Within PET-OMat-S (machine-learned potential), Ru2CaCP in Cmcm is found to have a Hill-averaged shear modulus G_H of 67.57 GPa, a VRH Young's modulus of 177.9 GPa, a VRH Poisson's ratio of 0.317, a v_L (polycrystal) of 6.291 km s⁻¹, a transverse acoustic velocity v_T in polycrystalline form of 3.259 km s⁻¹ and a Debye temperature from elastic constants of 441.5 K.
Ru_{Co} in Al2CoRh in Fm-3m (1 out of 8) was studied in GGA-PBEsol (remark: doubtful), where its energy of substitution equals -0.5 eV.
Within SevenNet-0 (machine-learned potential), Cd2MgS2Se in Cm is found to have a volume of 26 Å3/atom.
GdSI in Pmmn was studied in HSEsol, where its harmonic average of the effective mass of holes over crystal directions equals 0.848 m_e and its max. atomic spin moment m_s equals 7.018 Bohr magnetons.
Neutral Mo_{Cu} (next to 4 Cu, 4 Mo and 4 Pt) in Cu3Pt2Mo3 in P-4m2 (supercell size: 32 atoms) was studied in r2SCAN meta-GGA, where its DOS within ~0.4 eV of E_F equals 0.587 states/eV per atom.
the (010) TaZrC2 surface in Pmmn (9.1 Å thick film) was studied in DFT-LDA (remark: doubtful: it includes the strain energy of another functional's geometry), where its γ_surf equals 1.8 J/m².
silver tantalate in R-3c was studied in TPSS, where its calculated largest gap near E_F equals 1.888 eV and its calculated occupied-unoccupied gap equals 1.888 eV.
Within GGA-PBEsol, Bi_{Ti} in NbTiK2O6 in P4mm (1 out of 4) (remark: doubtful) is found to have an energy of substitution of 5.8 eV.
A slab model of the (110) surface of AlWTaTi (around 12 angstroms thick, outermost aluminum swapped out for silver) was studied in WC, where its DOS within ~0.2 eV of E_F equals 0.728 states/eV per atom.
Within r2SCAN meta-GGA, Si substituting for Ga (site 1 of 4) in Ga4Al3As6Sb in R3m (1 in 12) is found to have a lattice parameter a of 4.066 Å, a length of lattice vector c of 69.41 Å, an average distance from the dopant site to its 4 nearest neighbors of 2.408 Å and a ΔV/V (per-atom volumes) of 0.059 %.
Within GGA-PBEsol, neutral V_{In} (site 2 of 3) in GaIn3P4 in I212121 (supercell size: 32 atoms) (remark: doubtful: the moment doesn't fit the electron count, so bands are partly filled on this k-mesh) is found to have a calculated largest gap near E_F of 0.670 eV and a calculated occupied-unoccupied gap of 0.000 eV. Measurements on In0.75Ga0.25P (P63mc) find a band gap of 1.6 eV (nanostructure, 10 K, photoluminescence assigned to band-to-band emission).
Within GGA-PBEsol, Cd_{Al} in AlCuAgSc in F-43m (1 out of 8) is found to have a DOS within ~0.4 eV of E_F of 0.430 states/eV per atom.